First-principles data

## G-phase Nb<sub>6</sub>Co<sub>16</sub>Ge<sub>7</sub>, (100)-oriented surface
r²SCAN results
surface energy: 2.40 J/m²

## Ra<sub>3</sub>Ru<sub>2</sub>O<sub>9</sub> [R-3c, rhombohedral]
HSE06 results
calculated least direct gap: 1.09 eV

## Cs2HgGeTe4 [I-42m]
Meep, on r2SCAN+rVV10 with the gap of HSE06 results
wire-grid extinction ratio at 365 nm: 13.1 dB
wire-grid transmittance at 365 nm: 74 %

## LaBO<sub>3</sub> [Pnma, orthorhombic]
r2SCAN with the gap of HSE06, with independent particles results
film's extinction coefficient k at 193 nm: 0.00
film's refractive index n at 193 nm: 2.18

## Cd<sub>2</sub>Ge<sub>2</sub>As<sub>3</sub>P [C2, monoclinic], (20-1)-oriented surface
r²SCAN results
surface energy: 0.69 J/m²

## Ti<sub>3</sub>Au [Cmcm, orthorhombic]
r²SCAN results
net magnetic moment: 0.00 μB per atom

## Na<sub>2</sub>PtS<sub>2</sub> [Cmc2<sub>1</sub>, orthorhombic]
HSE06+D3 results
remark: with a line 85% as strong at 95 cm⁻¹
frequency of the strongest Raman line in HSE06: 380 cm⁻¹

## Ca<sub>2</sub>NiGaO<sub>5</sub> [Ima2, orthorhombic]
r²SCAN results
formation energy: -2.34 eV per atom

## Cu<sub>2</sub>SiSe<sub>3</sub> [Cc, monoclinic]
an optimally tuned hybrid with spin-orbit coupling results
calculated band gap: 1.46 eV

## La<sub>7</sub>Rh<sub>5</sub> [Cm, monoclinic]
r²SCAN results
bulk modulus: 35 GPa

## Ag<sub>2</sub>SiTe<sub>2</sub>Se [Cmc2<sub>1</sub>, orthorhombic]
r2SCAN+rVV10 results
formation energy: -0.12 eV per atom

## Hf<sub>2</sub>V<sub>2</sub>C<sub>3</sub> [C2/m, monoclinic], (201)-oriented surface
r²SCAN results
work function: 3.77 eV

## Sc<sub>2</sub>TiO<sub>5</sub> [Pnma, orthorhombic]
r²SCAN results
formation energy: -3.63 eV per atom

## Co2GaGe [Fm-3m], double counting: fixed, bands: r2scan, kelvin: 600
r2SCAN+DMFT at 600 K with a fixed double counting results
resistivity's change with a tenth of the assumed scattering rate: 68 %

## Sr<sub>9</sub>Sn<sub>3</sub>N<sub>2</sub> [P-3m1, trigonal]
HSE06 results
remark: without scattering by electrons or spins, k-mesh untested; metallic, and in good metals electrons carry most of the heat; the lattice part leaves out scattering by electrons, so may be too high
lattice thermal conductivity along a at 300 K by the Boltzmann equation in HSE06: 1.26 W/(m K)
lattice thermal conductivity along b at 300 K by the Boltzmann equation in HSE06: 1.26 W/(m K)
lattice thermal conductivity along c at 300 K by the Boltzmann equation in HSE06: 1.08 W/(m K)
mean lattice thermal conductivity with one isotope of each element at 300 K by the Boltzmann equation in HSE06: 1.20 W/(m K)
lattice thermal conductivity in its best direction at 300 K by the Boltzmann equation in HSE06: 1.26 W/(m K)

## ordered Sn<sub>0.25</sub>Ge<sub>0.75</sub> [P-4m2, tetragonal]
r2SCAN+rVV10 results
transmittance of daylight through a film 10 nm thick: 29 %
plasmonic quality −ε1/ε2 at 1550 nm: 0.00
reflectance at 1550 nm: 41 %
contrast of the reflectance between polarisations at 1550 nm: 0 points

## KYTe<sub>2</sub> [R-3m, rhombohedral]
Boltzmann equation in r2SCAN results
share of the lattice thermal conductivity that is tunnelling between modes at 300 K by the Boltzmann equation in r2SCAN: 2.55 %
ratio of the best direction's lattice thermal conductivity to the worst's at 300 K by the Boltzmann equation in r2SCAN: 1.87
lattice thermal conductivity in r2SCAN at 300 K in the worst direction: 2.04 W/(m K)
mean width of the phonons, as a share of their frequency, at 300 K by the Boltzmann equation in r2SCAN: 1.46 %
mean lattice thermal conductivity at 300 K by the Boltzmann equation in r2SCAN: 3.23 W/(m K)

## Mg<sub>3</sub>MnNi<sub>8</sub> [R3m, rhombohedral], (10-17)-oriented surface
r²SCAN results
surface energy: 1.90 J/m²

## BiBO<sub>3</sub> [P2<sub>1</sub>/c, monoclinic]
r²SCAN results
volume: 13.1 Å³ per atom
experimental value: volume 13.07 Å³/atom (diffraction)

## Tl2CdSnTe4 [I-42m]
HSEsol results
volume: 31.8 Å³ per atom
experimental value: volume 32.02 Å³/atom (175 K, diffraction)

## chalcopyrite ZnGeP<sub>2</sub> [I-42d, tetragonal], carriers: electrons
HSE06 with spin-orbit coupling where it matters, at 300 K results
density-of-states mass of the electrons in HSE06: 0.99 mₑ

## HoCrO3 [Pnma], (121) surface
r²SCAN results
surface energy: 1.75 J/m²

## Mg<sub>2</sub>Al<sub>2</sub>S<sub>5</sub> [P-3m1, trigonal], temperature: 300
HSE06+D3 results
lattice thermal conductivity in its best direction at 300 K by the Boltzmann equation in HSE06: 16.74 W/(m K)
mean lattice thermal conductivity with one isotope of each element at 300 K by the Boltzmann equation in HSE06: 12.05 W/(m K)
share of the heat-carrying phonons' scattering that is by four-phonon collisions at 300 K by the Boltzmann equation in HSE06: 6.3 %
free path beyond which half of the heat is carried at 300 K by the Boltzmann equation in HSE06: 32.5 nm
lattice thermal conductivity along a at 300 K by the Boltzmann equation in HSE06: 16.74 W/(m K)
lattice thermal conductivity along b at 300 K by the Boltzmann equation in HSE06: 16.74 W/(m K)

## Ruddlesden-Popper Ba<sub>2</sub>ZrO<sub>4</sub>
Boltzmann equation in r2SCAN results
share of the lattice thermal conductivity that is tunnelling between modes at 300 K by the Boltzmann equation in r2SCAN: 8.31 %
ratio of the best direction's lattice thermal conductivity to the worst's at 300 K by the Boltzmann equation in r2SCAN: 1.34
lattice thermal conductivity in its worst direction at 300 K by the Boltzmann equation in r2SCAN: 2.95 W/(m K)
mean width of the phonons, as a share of their frequency, at 300 K by the Boltzmann equation in r2SCAN: 4.47 %
mean lattice thermal conductivity at 300 K by the Boltzmann equation in r2SCAN: 3.61 W/(m K)